Calculated properties

When TiAl2 (I41/amd) (+0.75% biaxial strain in the (001) plane) is calculated with DFT (PBEsol), the atomic volume is 15.7 Å³ per atom. Measurements on unstrained TiAl2 (Cmmm) find a volume of 16.09 Å³/atom (diffraction).

We ran DFT (PBEsol) on Al$_{2}$CuNi (P4/mmm) and found that its atomic volume is 12.2 Å³ per atom.

We ran PBEsol+SOC on Ag$_{3}$LaO$_{4}$ (Pm$\bar{3}$n) and found that its DOS within ~0.4 eV of E$_{F}$ is 0.340 states/eV per atom.

When FeMg6Ge2 (P-62m) (-1.5% biaxial strain in the (11-20) plane) is calculated with DFT (r2SCAN), the strain perpendicular to the (11$\bar{2}$0) plane is 0.902 %.

We ran BEEF-vdW on NbPd3Zn2 (P4/mmm) and found that its DOS within ~0.2 eV of E$_{F}$ is 0.422 states/eV per atom.

We ran DFT (PBEsol) on TiMnRuAl (F-43m) (spins tetrahedral) and found that its atomic volume is 13.3 Å³ per atom.

We ran DFT (PBEsol) on CoSn$_{4}$ (Ccce) and found that its DOS within ~0.2 eV of E$_{F}$ is 0.403 states/eV per atom.

We ran HSE12 on MoNbS$_{8}$W$_{2}$ (P3m1) (uniaxial strain ε = +1.2% along [1$\bar{1}$00]) and found that its DOS within ~0.4 eV of E$_{F}$ is 0.158 states/eV per atom.

When Ni$_{6}$Zr$_{7}$ (R$\bar{3}$m) is calculated with SevenNet-l3i5 (machine-learned potential), the atomic volume is 17.0 Å³ per atom.

When BaLaNiO$_{6}$Sb (Cm) is calculated with DFT (PBEsol), the E$_{f}$ is -2.23 eV atom⁻¹.

When Pb$_{2}$SSe (P4/mmm) (biaxially strained by +0.75% in the (001) plane) is calculated with DFT (r2SCAN), the atomic volume is 28.5 Å³ per atom.

When GeS2 (Pa-3) is calculated with PET-OMat-S (machine-learned potential) (remark: doubtful: it includes the strain energy of another functional's geometry), the E$_{f}$ is 0.10 eV atom⁻¹. In experiments on GeS2 (P21/c), the formation enthalpy is -125 kJ/mol (at 298 K, by fluorine bomb calorimetry).

When C$_{4}$H$_{6}$N$_{2}$S$_{2}$Ge (Pmmn) (lattice parameters set to C$_{4}$H$_{6}$N$_{2}$S$_{2}$Sn values) is calculated with HSE06+D3, the mean NN distance is 1.229 Å and the ⟨d⟩ from the Ge site to its 4 NNs is 1.887 Å.

We ran vdW-DF3-opt2 on SnYZn (P6$_{3}$/mmc) (biaxially strained by +1% in the (0001) plane) and found that its calculated VBM–CBM gap is 0.00 eV.

When IrLiSnTi (F$\bar{4}$3m) is calculated with DFT (r2SCAN), the incompressibility is 156 GPa.

We ran DFT (r2SCAN) on rhombohedral bismuth (R$\bar{3}$m) (biaxially strained by +1% in the (10$\bar{1}$0) plane) and found that its lattice constant c is 12.48 Å, its density is 9.346 g/cm^3, its mean NN distance is 3.067 Å, its shortest bond length from Bi to its first coordination sphere is 3.067 Å, its d$_{max}$ from Bi to its first coordination shell is 3.660 Å and its strain perpendicular to the (10$\bar{1}$0) plane is -0.789 %. When unstrained Bi (A7 (arsenic type), R-3m) is measured, a = 4.54, c = 11.84 Å. When unstrained Bi (native bismuth, R-3m) is measured, the density is 9.8 g/cm³.

We ran AM05 on iron carbide (Fe$_{3}$C) (R$\bar{3}$c) (120° spin configuration) and found that its magnetization M is 0.00 μB/atom. When Fe3C (cementite, Pnma) is measured, the saturation moment per atom is 1.2 μB (291 K, average per Fe atom at 18 C).

When Cu3AsS4 (P-43m) (-2.4% biaxial strain in the (001) plane) is calculated with DFT (r2SCAN), the atomic volume is 17.8 Å³ per atom. Experimentally, unstrained Cu3AsS4 (Pmn21) has a volume of 18.27 Å³/atom (diffraction).

We ran PET-MAD-S 1.6 (machine-learned potential) on LiAlSnSe4 (I-4) (remark: without LO-TO splitting) and found that its maximum zone-center phonon frequency (no LO-TO splitting) is 355 1/cm.

When Ag$_{2}$BaSe$_{3}$SnTe (P1) (biaxially strained by -1% in the (001) plane) is calculated with DFT (r2SCAN), the median optical transition energy E$_{med}$ is 4.459 eV, the ΔE vs. the undeformed cell is 1.006 meV atom⁻¹ and the mean in-plane stress σ$_{∥}$ (positive = tensile) is -0.482 GPa.

We ran DFT (PBEsol) on AgHfZr (P4/nmm) and found that its minimum optical phonon frequency ω$_{min}$ at the Γ point (imaginary modes negative) is 67.76 1/cm.

We ran DFT (r2SCAN) on CsGeI2Br (Pmmm) and found that its E$_{f}$ is -1.10 eV atom⁻¹.

When Sc2Ru6B (Fm-3m) is calculated with DFT (r2SCAN), the mean NN distance is 2.269 Å, the unit-cell edge length a is 7.997 Å and the average first-shell bond length around the Ru site is 2.108 Å.

When C$_{3}$H$_{12}$AlN (R3m) (under biaxial strain of +3.6% in the (11$\bar{2}$0) plane, other dimensions fixed) is calculated with HSE06+D3, the electron band mass is 1.63 m0.